Simulation summary

Crystal & Space group & System & measured & Theory & Result \\
\hline
CsKAl2Pb2 & P4mm & on the lattice of CsKIn2Pb2 & - & HSEsol & N(E) within ~0.2 eV of E$_{F}$ 0.267 states/eV per atom \\
MgCdHg2Te4 & P4mm & - & - & LAK & N(E) within ~0.2 eV of E$_{F}$ 0.462 states/eV per atom \\
PdPtB & P2/m & - & - & r2SCAN+SOC & N(E) within ~0.2 eV of E$_{F}$ 0.253 states/eV per atom \\
RuScSr$_{2}$O$_{6}$ & P$\bar{1}$ & - & RuScSr2O6 (P21/c): ordered moment = 1.97 μB (for Ru, 3 K, neutron powder diffraction) & WC & N(E) within ~0.2 eV of E$_{F}$ 0.253 states/eV per atom; spin polarisation near the Fermi level 40.73 %; largest single-site spin moment (m$_{max}$) 1.546 Bohr magnetons \\